Calculated properties

Q: What does GGA-PBEsol give for YAlWO₆ (P312)?
A: The lowest optical phonon frequency at Γ (imaginary shown as negative) is 125.7 cm^-1, the average electronic part of the relative permittivity is 4.554, the directionally averaged long-wavelength refractive index is 2.134 and the birefringence (ne − no) is -0.095.

Task: estimate the HSE result for Al₂SiO₅ (Cmcm).
Answer: calculated band gap Eg 7.66 eV
Measurements on Al2SiO5 (Pnma) find a band gap of 9.1 eV (single crystal, XPS valence edge plus core-level electron energy loss onset).

Q: What does rVV10 give for HfSnS₂Te₂ (P3m1) (+3% uniaxial strain along [11-20])?
A: The lowest optical phonon frequency at Γ (imaginary shown as negative) is 12.72 cm^-1.

Task: estimate the MACE-MPA-0 (machine-learned potential) result for CdPb₂HgS₃Se (Pm).
Answer: ΔEf -0.41 eV per atom